Computed values

## hexagonal-diamond germanium in P6_3/mmc
Tersoff (force field) results
volume per atom: 23 Å³/atom
measured: Ge (Fd-3m): volume = 22.63 Å³/atom (298 K, diffraction)

## tetragonal CHN, under 1 GPa pressure
MACE-MPA-0+D3(BJ) (machine-learned potential) results
remark: doubtful: it relaxed to a cell whose proportions differ from the given one's by over 8%
volume per atom: 10 Å³/atom

## orthorhombic Hg5Se5TeZn in Pmm2
HSE12 results
theoretical E_gap: 0.3 eV

## monoclinic Cs4IrS4 in C2/m, uniaxial ε_[100] = +3%, ε_⊥ = 0
HLE17 results
remark: not the ground state
largest single-site spin moment (m_max): 1.446 μB